DFT results

Task: estimate the r²SCAN result for the point defect Au_Mg in Mg2Ag5Cu (Pbam, No. 55) (1 of 8 replaced).
Answer: DOS within ~0.4 eV of EF 0.268 states/eV per atom

When undoped SiC (8-layer polytype, P63mc) is measured, the band gap is 2.8 eV (optical).
Q: What does HSE give for the point defect O_C (site 3 of 4) in 8H-silicon carbide (12.5% O doping)?
A: The calculated widest DOS gap near the Fermi level EF is 0.704 eV and the calculated E_LUMO − E_HOMO is 0.469 eV.

Q: What does HSE give for Ta2Mn3Si (P63/mmc, No. 194)?
A: The magnetic moment per atom is 0.95 μB per atom.

Q: What does PBEsol+D3(BJ) give for Ca3SiO (Imma) (remark: doubtful: it includes the strain energy of another functional's geometry)?
A: The enthalpy of formation is -1.62 eV atom⁻¹.

Q: What does HISS+SOC give for the neutral point defect Ge_Si (site 2 of 7) in GeSi13 (C2, No. 5) (56 atoms/cell)?
A: The calculated widest DOS gap near the Fermi level EF is 1.378 eV and the calculated E_LUMO − E_HOMO is 1.378 eV.

Task: estimate the r²SCAN result for the point defect P_Te in LaYBiTe (R3m, No. 160) (1 of 7 replaced).
Answer: lattice parameter a 4.517 angstrom, c lattice constant 22.05 angstrom, average distance from the dopant site to its 6 nearest neighbors 2.964 angstrom and ΔV_atom/V_atom -1.530 %

Q: What does r2SCAN+SOC give for Be substituting for Al in Ta2AlC MAX phase (P63/mmc) (12.5% Be)?
A: The DOS within ~0.4 eV of EF is 0.289 states/eV per atom.

Task: estimate the HISS+SOC result for a (100)-oriented surface of InGaTe3 (C2, No. 5) (d_slab = 19.1 Å) (remark: doubtful: the cell's symmetry or starting geometry may have kept it from a lower structure).
Answer: electron affinity (EA) 4.48 eV

Task: estimate the r²SCAN result for Zr3Fe2Ir (P4/mmm, No. 123).
Answer: mean atomic volume 16.9 Å3/atom

Q: What does r²SCAN give for K2NaIrH6 (Fm-3m)?
A: The electron band mass is 0.49 m_0.

Task: estimate the HSE result for the neutral point defect Va_N (next to 3 Ge and 1 Sn) in SnGe4SiN8 (F-43m, No. 216) (28-atom cell, chemical potentials of the pure elements) (remark: doubtful: it includes the strain energy of another functional's geometry).
Answer: E_f 2.16 eV

Task: estimate the HSE result for the neutral point defect Va_H (site 2 of 2) in GdH2O2Cl (P21/m, No. 11) (24 atoms/cell).
Answer: calculated widest DOS gap near the Fermi level EF 3.777 eV, calculated E_LUMO − E_HOMO 2.386 eV, total spin magnetic moment of the cell 29 μB and maximum local spin moment 6.851 μB

Q: What does GGA-PBEsol give for Gd2TaNbO8 (P2)?
A: The mean atomic volume is 12.4 Å3/atom.

Q: What does HISS give for the point defect Ta_Zr in ZrCrNi4 (F-43m, No. 216) (1 of 4 replaced) (remark: not the ground state)?
A: The DOS within ~0.4 eV of EF is 0.404 states/eV per atom, the spin polarisation in the vicinity of the Fermi level is -10.21 %, the total spin magnetic moment of the cell is 24.75 μB and the maximum local spin moment is 3.920 μB.

Q: What does r2SCAN+rVV10 give for the point defect S_Br (next to 3 Pb) in a sheet of CaPb2Br6 (1 of 18 replaced)?
A: The total spin magnetic moment of the cell is 1 μB and the maximum local spin moment is 0.381 μB.

Task: estimate the HSE result for CoSn4 (Ccce) (remark: doubtful: it includes the strain energy of another functional's geometry).
Answer: enthalpy of formation 0.10 eV atom⁻¹